Calculated properties

DFT (PBEsol) run on rock-salt HgS (#225) finished: density of electronic states g(E) within roughly 0.4 eV on either side of the Fermi level = 0.411 states/eV per atom
N12 run on cubic antiperovskite Sr3SiO finished: volume per atom = 24.4 Å^3/atom [experiment: Sr3SiO (Pnma): volume 25.54 Å³/atom (diffraction)]
DFT (PBEsol) run on monoclinic C2 Fe1 Y1 (#9) finished: volume per atom = 11.7 Å^3/atom
DFT (LDA) run on trigonal S2 Se5 Sn4 Te1 (#156) finished: density of electronic states g(E) within roughly 0.4 eV on either side of the Fermi level = 0.163 states/eV per atom
PET-OMat-S (machine-learned potential) run on orthorhombic Co1 Mn2 Ni1 Si2 (#26), 1:1 superlattice finished: elastic-constant Debye temperature TD = 519.2 K
DFT (PBEsol) run on orthorhombic C1 V2 Zr1 (#63) finished: density of electronic states g(E) within roughly 0.4 eV on either side of the Fermi level = 0.821 states/eV per atom
AM05 run on tetragonal Ir2 Ni1 Pt1 (#119) (remark: doubtful: it includes the strain energy of another functional's geometry) finished: formation energy = 0.01 eV atom⁻¹
r2SCAN-L run on rhombohedral C1 Y5 (#166) (remark: doubtful: it includes the strain energy of another functional's geometry) finished: formation energy = -0.19 eV atom⁻¹
DFT (r2SCAN) run on monoclinic Sb1 Se1 Te1 (#12) finished: volume per atom = 34.1 Å^3/atom
DFT (r2SCAN) run on monoclinic Ag1 Ba1 Ga1 Li1 (#10), 1:1 superlattice finished: volume per atom = 26.4 Å^3/atom
DFT (r2SCAN) run on orthorhombic Co1 Ni1 Pt2 Ru2 V2 (#47), 1:1 superlattice finished: volume per atom = 12.9 Å^3/atom
hybrid DFT (HSE06) run on tetragonal S2 Se1 Te1 Zn4 (#82) finished: strong-absorption onset (α = 10 μm⁻¹) = 3.913 eV, R at 589 nm = 18.77 %, refractive index at 589 nm = 2.529, extinction coefficient κ (λ = 589 nm) = 0.000, refractive index at 193 nm = 2.776, extinction coefficient κ (λ = 193 nm) = 1.937